Computed values

[r2SCAN] HfNb2N3 (space group P-3m1): unit-cell edge length a = 3.139 Å, lattice constant c = 7.726 Å, D_calc = 10.24 g/cm^3, avg. NN distance rNN = 2.214 Å
[PBE+D3(BJ)] In4Te2SeS (space group P3m1): unit-cell edge length a = 4.149 Å, lattice constant c = 16.83 Å, D_calc = 5.463 g/cm^3, avg. NN distance rNN = 2.728 Å, shortest bond length from S to its first coordination sphere = 2.609 Å, longest S–neighbour distance in the first coordination sphere = 2.609 Å
[PBEsol] Pb2ZrTiO6 (space group Pmm2): unit-cell edge length a = 4.007 Å, unit cell dimension b = 7.933 Å, lattice constant c = 4.273 Å, D_calc = 7.940 g/cm^3, avg. NN distance rNN = 2.032 Å
[PBE] BiSbO4 (space group I41/a), under an applied pressure of 2.5 GPa: unit-cell edge length a = 5.364 Å, lattice constant c = 11.49 Å, D_calc = 7.931 g/cm^3, avg. NN distance rNN = 2.009 Å, shortest bond length from Bi to its first coordination sphere = 2.417 Å, longest Bi–neighbour distance in the first coordination sphere = 2.496 Å
[PBE] In2NAs (space group R3m), -0.8% equibiaxial strain in (0001): unit-cell edge length a = 3.906 Å, lattice constant c = 39.96 Å, D_calc = 6.010 g/cm^3, avg. NN distance rNN = 2.345 Å, shortest bond length from As to its first coordination sphere = 2.565 Å, longest As–neighbour distance in the first coordination sphere = 2.700 Å
[PBEsol] WC-type NbN (space group P-6m2), uniaxially strained by -1% along [0001]: unit-cell edge length a = 2.935 Å, lattice constant c = 2.822 Å, D_calc = 8.433 g/cm^3, avg. NN distance rNN = 2.205 Å, shortest bond length from N to its first coordination sphere = 2.205 Å, longest N–neighbour distance in the first coordination sphere = 2.205 Å; vs experimental value: unstrained NbN (WC type, P-6m2): a = 2.95 Å (Nb-rich limit of homogeneity range); unstrained NbN (fcc, Fm-3m): density = 8.4 g/cm³ (298 K)
[PBEsol] Pb2SnS3 (space group P-3m1): unit-cell edge length a = 4.131 Å, lattice constant c = 10.14 Å, D_calc = 6.974 g/cm^3, avg. NN distance rNN = 2.911 Å
[r2SCAN] LaSbSc2O6 (space group R32), under an applied pressure of 16 GPa: unit-cell edge length a = 5.609 Å, lattice constant c = 13.26 Å, D_calc = 6.157 g/cm^3, avg. NN distance rNN = 2.076 Å, shortest bond length from Sc to its first coordination sphere = 2.020 Å, longest Sc–neighbour distance in the first coordination sphere = 2.062 Å
[PBE] orthorhombic perovskite BaTiO3: unit-cell edge length a = 3.980 Å, unit cell dimension b = 5.773 Å, lattice constant c = 5.818 Å, D_calc = 5.794 g/cm^3, avg. NN distance rNN = 2.069 Å; vs experimental value: a = 3.99, b = 5.669, c = 5.682 Å (diffraction, on the paper's own axes); BaTiO3 (tetragonal, P4mm): density = 6.02 g/cm³ (calculated from crystal structure)
[r2SCAN] HfZr6TiN8 (space group P2/m): unit-cell edge length a = 5.562 Å, unit cell dimension b = 3.207 Å, lattice constant c = 10.66 Å, D_calc = 7.853 g/cm^3, avg. NN distance rNN = 2.252 Å, conventional unit cell angle β = 99.92 °
[PBE] CuPt-ordered InGaSb2, -1.5% equibiaxial strain in (0001): unit-cell edge length a = 4.478 Å, lattice constant c = 22.48 Å, D_calc = 5.463 g/cm^3, avg. NN distance rNN = 2.726 Å, shortest bond length from Sb to its first coordination sphere = 2.688 Å, longest Sb–neighbour distance in the first coordination sphere = 2.863 Å
[PBEsol] KLaTi2O6 (space group Pmm2): unit-cell edge length a = 3.890 Å, unit cell dimension b = 7.813 Å, lattice constant c = 3.890 Å, D_calc = 5.194 g/cm^3, avg. NN distance rNN = 2.090 Å
[PBE] Co7Pd3 (space group P3m1): unit-cell edge length a = 2.623 Å, lattice constant c = 20.84 Å, D_calc = 9.789 g/cm^3, avg. NN distance rNN = 2.509 Å, shortest bond length from Co to its first coordination sphere = 2.423 Å, longest Co–neighbour distance in the first coordination sphere = 2.671 Å
[PBE] Ta2O5 (space group Cmmm): unit-cell edge length a = 3.871 Å, unit cell dimension b = 13.14 Å, lattice constant c = 3.889 Å, D_calc = 7.418 g/cm^3, avg. NN distance rNN = 1.949 Å, shortest bond length from Ta to its first coordination sphere = 1.915 Å; vs experimental value: Ta2O5 (tetragonal (high)): density = 8.5 g/cm³
[PBE] Ti12BCSi4 (space group P-62m), -0.8% equibiaxial strain in (0001): unit-cell edge length a = 6.704 Å, lattice constant c = 6.619 Å, D_calc = 4.574 g/cm^3, avg. NN distance rNN = 2.472 Å, shortest bond length from Si to its first coordination sphere = 2.618 Å, longest Si–neighbour distance in the first coordination sphere = 2.640 Å
[PBEsol] MgZn2O3 (space group Imm2), -1.6% equibiaxial strain in (001): unit-cell edge length a = 3.184 Å, unit cell dimension b = 9.514 Å, lattice constant c = 4.638 Å, D_calc = 4.799 g/cm^3, avg. NN distance rNN = 1.962 Å, shortest bond length from Mg to its first coordination sphere = 1.955 Å
[PBEsol] CaZrSi2 (space group Amm2), +1% equibiaxial strain in (001): unit-cell edge length a = 3.761 Å, unit cell dimension b = 4.091 Å, lattice constant c = 10.28 Å, D_calc = 3.938 g/cm^3, avg. NN distance rNN = 2.635 Å, shortest bond length from Zr to its first coordination sphere = 2.831 Å
[PBE] PtNi7Si4 (space group P-3m1), under an applied pressure of 5 GPa: unit-cell edge length a = 3.909 Å, lattice constant c = 10.16 Å, D_calc = 8.868 g/cm^3, avg. NN distance rNN = 2.337 Å, average nearest-neighbor distance at the 14-coordinate Pt site = 2.661 Å
[r2SCAN] TlGaO2 (space group Fd-3m), at 5 GPa: unit-cell edge length a = 8.192 Å, D_calc = 7.397 g/cm^3, avg. NN distance rNN = 2.179 Å, average nearest-neighbor distance at the 20-coordinate Tl site = 3.457 Å
[PBE] CuZr (space group Cm), +1.5% biaxial strain in the (001) plane: unit-cell edge length a = 6.624 Å, unit cell dimension b = 8.410 Å, lattice constant c = 5.239 Å, D_calc = 7.225 g/cm^3, avg. NN distance rNN = 2.665 Å, shortest bond length from Zr to its first coordination sphere = 2.678 Å; vs experimental value: unstrained CuZr (amorphous): density = 7.3 g/cm³ (melt-spun metallic glass ribbon)
[r2SCAN] HfTaPd2Si4 (space group Pm), +1% equibiaxial strain in (100): unit-cell edge length a = 4.830 Å, unit cell dimension b = 3.637 Å, lattice constant c = 7.315 Å, D_calc = 8.849 g/cm^3, avg. NN distance rNN = 2.510 Å, shortest bond length from Pd to its first coordination sphere = 2.478 Å
[PBEsol] MoSSe, sheet: unit-cell edge length a = 3.203 Å, avg. NN distance rNN = 2.435 Å, vertical height h between the lowest and highest atoms = 3.225 Å, shortest bond length from Se to its first coordination sphere = 2.512 Å, longest Se–neighbour distance in the first coordination sphere = 2.512 Å
[r2SCAN] 10H-SiC (space group P3m1): unit-cell edge length a = 3.077 Å, lattice constant c = 25.18 Å, D_calc = 3.225 g/cm^3, avg. NN distance rNN = 1.884 Å, shortest bond length from Si to its first coordination sphere = 1.883 Å, longest Si–neighbour distance in the first coordination sphere = 1.894 Å; vs experimental value: a = 3.08, c = 25.18 Å (10H); SiC (4H, P63mc): density = 3.208 g/cm³ (288 K)
[PBE+D3(BJ)] Te-I: unit-cell edge length a = 4.310 Å, lattice constant c = 5.975 Å, D_calc = 6.614 g/cm^3, avg. NN distance rNN = 2.917 Å, shortest bond length from Te to its first coordination sphere = 2.917 Å, longest Te–neighbour distance in the first coordination sphere = 2.917 Å; vs experimental value: a = 4.456, c = 5.928 Å (293 K, selected value from a critical compilation), density = 6.24 g/cm³ (hexagonal-rhombohedral, metallic)